First-principles data

[rev-vdW-DF2] RbLaS2 (R-3m), Y on the La site, substituted fraction x = 1/7: calculated widest gap near the Fermi level = 2.366 eV, calculated gap between filled and empty levels = 2.366 eV; vs lab value: RbLaS2 (R-3m): optical gap 3.84 eV (at room temperature, from photoluminescence excitation spectra, on an Eu-doped single crystal)
[rVV10] ordered W0.25Mo0.75S2 (P-6m2), As on the S site (site 4 of 4), substituted fraction x = 1/24: substitution energy = 2.16 eV
[r2SCAN] D022 niobium trialuminide(100) surface, film 3.8 angstroms in thickness: work function = 4.20 eV
[LDA] ilmenite-type lithium tantalate: calculated band gap = 4.36 eV; vs lab value: LiTaO3 (R3c): optical gap 4.64 eV (single crystal, optical absorption)
[PBE+D3] beta-gallium(II) selenide (P6_3/mmc), two-dimensional (2D) nanosheet, 3L: electron affinity = 4.01 eV; vs lab value: GaSe (phase not stated): electron affinity 3.35 eV
[revPBE] CuRh2S4 (I4_1/amd) (remark: doubtful): density of states within about 0.4 eV of the Fermi level = 0.507 states/eV per atom
[HSE06+D3(BJ)] ordered Sn0.5Ge0.5N(010) surface (Ima2), film 3.8 angstroms in thickness: calculated band gap = 1.77 eV
[r2SCAN] ordered Si2.5Ge1.5C (C2), neutral Si vacancy defect (site 1 of 3), calculated in a cell of 30 atoms (remark: doubtful: the moment doesn't fit the electron count, so bands are partly filled on this k-mesh): calculated gap between filled and empty levels = 0.000 eV